First-principles data

1. Si4Ge3Sn [Cm], -3% biaxial strain in the (001) plane, other dimensions held: DFT-PBEsol calculated bandgap energy 0.00 eV
2. La6AsP3Se2 [C2, monoclinic]: r²SCAN+SOC density of electronic states g(E) within roughly 0.4 eV on either side of the Fermi level 0.333 states/eV per atom
3. Mn6SSe2Te3 [Pm, monoclinic]: HISS (remark: not the ground state) calculated bandgap energy 1.83 eV
4. Ti2V3Cr [R-3m, rhombohedral]: MACE-MPA-0 (machine-learned potential) (remark: doubtful: it relaxed to a cell whose proportions differ from the given one's by over 8%) C44 63.22 GPa, νH 0.332, isotropic aggregate VP 6.299 km/s, vt (polycrystal) 3.163 km/s, θD from elastic constants 431.5 K
5. CrFe2Pd2 [I4/mmm, tetragonal], at a pressure of 3 GPa: PET-OMat-S (machine-learned potential) (remark: without LO-TO splitting) top zone-centre optical mode 257 cm-1
6. HgAs2 [Fmmm, orthorhombic]: DFT-PBEsol softest optical mode frequency at q = 0 (negative if unstable) 15.31 cm-1
7. stannite Cu2MnSnS4 [I-42m], +0.5% biaxial strain in the (110) plane: DFT-PBEsol magnetic moment per atom 0.60 μB per atom [observed: unstrained Cu2MnSnS4 (I-42m): saturation moment per atom 0.5875 μB (in a saturating field, 1.4 K, vibrating-sample magnetometry)]
8. Ba4MgTe5 [R-3m, rhombohedral]: DFT-HSE06 C13 24.51 GPa, C33 52.70 GPa, C44 22.99 GPa, νH 0.304, isotropic aggregate VP 3.227 km/s, vt (polycrystal) 1.712 km/s